First-principles data

Task: estimate the HSE06@PBE result for Cd<sub>3</sub>SeTe<sub>2</sub> (space group P3m1).
Answer: calculated smallest direct gap 0.887 eV

Task: estimate the DFT (PBEsol) result for CoNiAl<sub>2</sub> (space group Pmc2<sub>1</sub>).
Answer: formation energy from the elements -0.48 eV/atom

Q: What does DFT (PBE) give for CrMnTe<sub>2</sub> (space group P4/mmm)?
A: The unit-cell parameter a is 4.046 Å, the lattice constant c is 5.727 Å, the crystal density is 6.414 g cm⁻³, the average nearest-neighbor distance is 2.861 Å and the minimum nearest-neighbour distance is 2.861 Å.

Q: What does DFT (PBEsol) give for the GaPSe<sub>4</sub> (100) surface (space group I-4) (12.0 Å thick layer)?
A: The electron affinity χ is 4.58 eV.

Task: estimate the DFT-LDA result for the D022 tantalum trialuminide (100) surface (3.8 Å thick layer) (remark: doubtful).
Answer: DOS within ~0.2 eV of E<sub>F</sub> 1.012 states/eV per atom

Q: What does DFT (PBEsol) give for a neutral vacancy on the B sublattice (site 2 of 6) in B<sub>2</sub>NP (space group Cm) (vs. pure elements, 24 atoms/cell)?
A: The E<sub>f</sub> is 1.87 eV.

Task: estimate the PBE+D3 result for Au<sub>3</sub>Cd<sub>2</sub> (space group C2/m) (remark: doubtful: it includes the strain energy of another functional's geometry).
Answer: formation energy from the elements -0.28 eV/atom

Q: What does DFT (PBE) give for Cd<sub>3</sub>HgZnTe<sub>5</sub> (space group Cm)?
A: The calculated energy band gap is 0.52 eV.

Task: estimate the r2SCAN meta-GGA result for neutral N at an interstitial site in iron disilicide (space group P4/mmm) (vs. pure elements, 24 atoms/cell) (remark: doubtful: it includes the strain energy of another functional's geometry).
Answer: E<sub>f</sub> 1.00 eV

Q: What does DFT (PBE) give for the Na<sub>3</sub>Pb<sub>2</sub> (110) surface (space group C2/m) (15.2 Å thick layer) (remark: doubtful: it includes the strain energy of another functional's geometry)?
A: The surface formation energy is 0.30 J/m².

Q: What does PET-MAD-S 1.6+D3(BJ) (machine-learned potential) give for Bi2Te3 (space group R-3m)?
A: The cell volume per atom is 35.0 Å³/atom.
Experiment gives it a volume of 33.95 Å³/atom (diffraction).

Q: What does PBEsol+D3 give for the In<sub>3</sub>AsSb<sub>2</sub> (100) surface (space group Imm2) (4.6 Å thick layer)?
A: The electron affinity χ is 3.62 eV.